{"formula": "RhAg2Zn3", "sg": "P4/mmm, tetragonal", "xc": "r2SCAN+SOC", "atomic volume [Å^3/atom]": 14.8}
{"formula": "Ba3In2As3P", "sg": "Cm, monoclinic", "xc": "GGA-PBEsol", "atomic volume [Å^3/atom]": 29.8}
{"formula": "RuTeSe", "sg": "P2/m, monoclinic", "xc": "r²SCAN", "atomic volume [Å^3/atom]": 21.0}
{"formula": "Cu2AlGaBr8", "sg": "C2, monoclinic", "xc": "r²SCAN", "atomic volume [Å^3/atom]": 29.7}
{"formula": "YAuSi", "sg": "P6_3mc, hexagonal", "xc": "r2SCAN+D3(BJ)-ATM+SOC", "remark": "doubtful", "atomic volume [Å^3/atom]": 20.4, "lab value": "volume = 20.03 Å³/atom (diffraction)"}
{"formula": "AsP3", "sg": "Cm, monoclinic", "xc": "r2SCAN+D3(BJ)", "atomic volume [Å^3/atom]": 22.2}
{"formula": "La4YGa5", "sg": "P4/mmm", "xc": "r²SCAN", "atomic volume [Å^3/atom]": 25.9}
{"formula": "Sr3PdAl3Ge2", "sg": "P-62m, hexagonal", "xc": "HSE", "atomic volume [Å^3/atom]": 23.0}
{"formula": "BaIr", "sg": "P6_3/mmc, hexagonal", "xc": "PET-OMat-S (machine-learned potential)", "atomic volume [Å^3/atom]": 38.5}
{"formula": "Y6AsBi4Sb", "sg": "C2", "xc": "r²SCAN", "atomic volume [Å^3/atom]": 30.1}
{"formula": "MnSn4TeSe4", "sg": "I4/m, tetragonal", "xc": "GGA-PBEsol", "atomic volume [Å^3/atom]": 25.9}
{"formula": "Fe8Ni2In3Ga", "sg": "Pm, monoclinic", "xc": "PET-OMat-S (machine-learned potential)", "atomic volume [Å^3/atom]": 13.6}
{"formula": "Ti3V2C5", "sg": "C2/m, monoclinic", "xc": "r2SCAN+SOC", "atomic volume [Å^3/atom]": 9.6}
{"formula": "RhCoP", "sg": "P4/nmm, tetragonal", "xc": "PET-OMat-S (machine-learned potential)", "atomic volume [Å^3/atom]": 12.0}
{"formula": "Ag6InAl", "sg": "R-3, rhombohedral", "xc": "GGA-PBEsol", "atomic volume [Å^3/atom]": 17.6}
{"formula": "MgZn3Cd2S4Se2", "sg": "P1, triclinic", "xc": "r²SCAN", "atomic volume [Å^3/atom]": 22.9}
{"formula": "UBN", "sg": "Cmcm, orthorhombic", "xc": "PET-MAD-S 1.6 (machine-learned potential)", "atomic volume [Å^3/atom]": 11.8, "lab value": "volume = 11.75 Å³/atom (diffraction)"}
{"formula": "La4FeOsRh2Si8", "sg": "Cm, monoclinic", "xc": "GGA-PBEsol", "atomic volume [Å^3/atom]": 18.3}
{"formula": "Cr5Mn", "sg": "Cmmm, orthorhombic", "xc": "PET-OMat-S (machine-learned potential)", "atomic volume [Å^3/atom]": 11.5}
{"formula": "A15 Nb3Pt", "sg": "Pm-3n", "xc": "GGA-PBEsol", "atomic volume [Å^3/atom]": 16.8, "lab value": "volume = 17.13 Å³/atom (diffraction)"}
{"formula": "NbB (niobium monoboride)", "sg": "I4_1/amd, tetragonal", "xc": "HSE", "atomic volume [Å^3/atom]": 11.3, "lab value": "NbB (Cmcm): volume = 11.39 Å³/atom (diffraction)"}
{"formula": "PbZnTe2", "sg": "P3m1, trigonal", "xc": "PET-OMAD-S+D3(BJ) (machine-learned potential)", "atomic volume [Å^3/atom]": 31.3}
{"formula": "PdNiSn4", "sg": "P21/c", "xc": "GGA-PBEsol", "atomic volume [Å^3/atom]": 20.7}
{"formula": "ZrIrAs", "sg": "Imm2, orthorhombic", "xc": "SevenNet-l3i5 (machine-learned potential)", "atomic volume [Å^3/atom]": 17.8}
{"formula": "Fe9Al8In4", "sg": "P1, triclinic", "xc": "r²SCAN", "atomic volume [Å^3/atom]": 14.8}
{"formula": "Hf2WTiO8", "sg": "Imm2, orthorhombic", "xc": "GGA-PBEsol", "atomic volume [Å^3/atom]": 11.7}
{"formula": "Ba5Nb4O15", "sg": "P-3m1, trigonal", "xc": "MACE-MPA-0 (machine-learned potential)", "atomic volume [Å^3/atom]": 15.1, "lab value": "volume = 14.28 Å³/atom (298 K, diffraction)"}
{"formula": "Zn5HgS6", "sg": "P1, triclinic", "xc": "PET-MAD-S 1.6+D3(BJ) (machine-learned potential)", "atomic volume [Å^3/atom]": 18.3}
{"formula": "La3Cu4AlIn3", "sg": "R3m, rhombohedral", "xc": "PET-OMat-S (machine-learned potential)", "atomic volume [Å^3/atom]": 22.7}
{"formula": "AgGaP2Se6", "sg": "C2", "xc": "r2SCAN+D3(BJ)", "atomic volume [Å^3/atom]": 23.6, "lab value": "AgGaP2Se6 (P-31c): volume = 23.44 Å³/atom (diffraction)"}
{"formula": "RuAg2S2F4", "sg": "C2/m, monoclinic", "xc": "rev-vdW-DF2", "atomic volume [Å^3/atom]": 15.0}
{"formula": "BaSr2Au3O6", "sg": "C2/m, monoclinic", "xc": "r2SCAN+D3(BJ)-ATM", "atomic volume [Å^3/atom]": 20.7}